Simulation summary

Formula & Symmetry & System & Theory & Remark & Theoretical band gap [eV] & measured \\
\hline
AgMgY$_4$ & No. 123 & - & DFT-HSE06 & - & 0.00 & - \\
indium(I) chloride (InCl) & No. 63 & +1.5% (001) biaxial strain, out-of-plane dimension fixed & DD-RSH-CAM & - & 2.16 & - \\
Al$_2$Ga$_2$NSb$_3$ & No. 8 & - & DFT-HSE06 & - & 0.00 & - \\
WRuNi2 & I-4m2 & - & PBEsol+SOC & - & 0.00 & - \\
PbSnPt$_2$Mg$_4$Sr$_2$ & No. 38 & - & HSE03 & - & 0.00 & - \\
PbMnSr$_2$Te$_4$ & No. 10 & - & DD-RSH-CAM & - & 2.06 & - \\
Al$_2$AsSb & No. 160 & uniaxial strain ∥ [11$\bar{2}$0]: +1% & CAM-B3LYP & - & 3.72 & - \\
IrNb & No. 63 & - & DFT-HSE06 & - & 0.00 & IrNb (phase not stated): band gap 0 eV (a metal, no gap) \\
Ru$_3$Ti$_5$ & No. 123 & - & DFT (LDA) & - & 0.00 & - \\
YSbO$_3$ & No. 160 & at the lattice parameters of InSbO$_3$ & M06-HF & - & 10.71 & - \\
MoP2 & C2/m & +3% biaxial strain in the (001) plane & WC & - & 0.00 & unstrained MoP2 (orthorhombic Cmc21): band gap 0 eV (metallic, no gap) \\
AlTlZnSeTe$_3$ & No. 1 & - & HSE12 & - & 1.34 & - \\
AlGa$_2$InP$_4$ & No. 111 & at the lattice parameters of InGa$_2$AlAs$_4$ & DD-RSH-CAM & - & 1.65 & - \\
GaInSSe & No. 156 & (0001) in-plane biaxial strain of -1.5% & HSE06+D3(BJ) & - & 1.76 & - \\
Hf2SnSiO8 & Cmm2 & - & DFT-HSE06 & - & 4.72 & - \\
Bi$_3$In$_4$Sb & No. 107 & - & DFT-r2SCAN & doubtful: it relaxed to a cell whose proportions differ from the given one's by over 8% & 0.00 & - \\